{"formula": "CdI2-type tin diselenide", "case": "uniaxial [1-100] strain of +1%", "xc": "MACE-MPA-0+D3(BJ) (machine-learned potential)", "volume [Å3/atom]": 25.9, "measured": "unstrained SnSe2 (P-3m1): volume 25.73 Å³/atom (diffraction)"}
{"formula": "hexagonal AlBNAs", "sg": "P-6m2, hexagonal", "case": "at 1.5 GPa", "xc": "LDA", "volume [Å3/atom]": 14.2}
{"formula": "monoclinic Cs4As3Cl3", "sg": "Cm, monoclinic", "case": "(001) biaxial strain, ε = +2%", "xc": "PBE+D3", "volume [Å3/atom]": 45.1}
{"formula": "Cd2Hg2SeTe3", "sg": "R3m", "case": "-0.75% biaxial strain in the (0001) plane", "xc": "PET-MAD-S 1.6+D3(BJ) (machine-learned potential)", "volume [Å3/atom]": 32.9}